According to PBE, NiZrTa<sub>2</sub>O<sub>8</sub> in P2, monoclinic has a net moment of 0.00 μB per atom.
According to r²SCAN, RbCuF<sub>4</sub> in I4/mcm, tetragonal has a volume of 17.0 Å³ per atom.
According to r2SCAN+U, Cs<sub>3</sub>Mn<sub>2</sub>As<sub>2</sub>F<sub>13</sub> in C2/m, monoclinic has a net moment of 0.00 μB per atom.
According to r²SCAN, Cs<sub>2</sub>TeF<sub>6</sub> in P-3m1, trigonal has an energy of formation of -2.63 eV per atom.
At the r²SCAN level, SrFeReN<sub>4</sub> in P-42c, tetragonal shows a largest atomic moment of 3.28 μB, a magnetisation of 0.00 T and a lead of parallel spins over the best other order of -231 meV per magnetic atom.
At the r²SCAN level, Ba<sub>7</sub>Hf<sub>2</sub>O<sub>11</sub> in I4/mmm, tetragonal shows a net moment of 0.00 μB per atom.
According to GW (G0W0 from r2SCAN), AgRhP<sub>2</sub>Se<sub>6</sub> in P2/c, monoclinic has a computed band gap of 1.87 eV.
At the HSE06 level, CsInCl<sub>3</sub> in Fm-3m, cubic shows a computed band gap of 2.24 eV. When CsInCl3 (charge-ordered distorted double perovskite, I4/m) is measured, the optical gap is 2.9 eV (300 K, optical absorbance in diamond anvil cell).
At the r²SCAN level, CdTiGeO<sub>5</sub> in C2/c, monoclinic shows a net moment of 0.00 μB per atom.
According to r2SCAN+U, LiFe4VO8 in C2/m has a volume of 10.3 Å³ per atom.
At the r²SCAN level, BaCo2P2 in I4/mmm shows a computed band gap of 0.00 eV.
At the r²SCAN level, ordered In<sub>0.75</sub>Ga<sub>0.25</sub>S in R3m, rhombohedral shows an energy of formation of -0.71 eV per atom.
According to HSE06, CsHSO4 in P21 has a computed band gap of 7.65 eV.
According to r2SCAN+U, Ac<sub>2</sub>Ni<sub>2</sub>O<sub>5</sub> in Pmmm, orthorhombic has a largest atomic moment of 1.53 μB, a magnetisation of 0.19 T, a size of the spin polarisation at Fermi level of 100 % and a lead of parallel spins over the best other order of 8 meV per magnetic atom.
At the r²SCAN level, Rh<sub>2</sub>Se<sub>3</sub> in Pbcn, orthorhombic shows a net moment of 0.00 μB per atom.
At the r²SCAN level, LaEuO2S in P3m1 shows a net moment of 1.20 μB per atom.
According to r²SCAN, La<sub>3</sub>Ni<sub>7</sub>B<sub>2</sub> in R-3m, rhombohedral has a volume of 14.1 Å³ per atom.
At the r²SCAN level, Mn<sub>2</sub>Ge in P6<sub>3</sub>/mmc, hexagonal shows a largest atomic moment of 3.83 μB, a magnetisation of 0.00 T, a size of the spin polarisation at Fermi level of 0.0 % and a lead of parallel spins over the best other order of -66 meV per magnetic atom.
At the r²SCAN level, W<sub>5</sub>IrC<sub>4</sub> in R-3m, rhombohedral shows a volume of 11.4 Å³ per atom.
According to r2SCAN+rVV10, HfWI<sub>7</sub> in Cm, monoclinic has a density of 6.18 g/cm³, an energy above competing phases of 39 meV/atom and a cohesive energy of 3.41 eV/atom.
At the r²SCAN level, SnNbS3 in P21/c shows a volume of 23.0 Å³ per atom.
At the r2SCAN+rVV10 level, NaPt<sub>2</sub>AlO<sub>6</sub> in C2/m, monoclinic shows a volume of 12.3 Å³ per atom.
According to r2SCAN+rVV10, Mg<sub>3</sub>MnTe<sub>4</sub> in P-4m2, tetragonal has a computed band gap of 2.59 eV.
According to r²SCAN, orthorhombic La<sub>2</sub>Ti<sub>2</sub>O<sub>7</sub> in Cmc2<sub>1</sub>, orthorhombic has a density of 5.78 g/cm³, an energy above competing phases of 6 meV/atom and a cohesive energy of 7.01 eV/atom. In the lab, La2Ti2O7 (monoclinic layered perovskite, P21) shows a density of 5.78 g/cm³ (theoretical density from unit cell).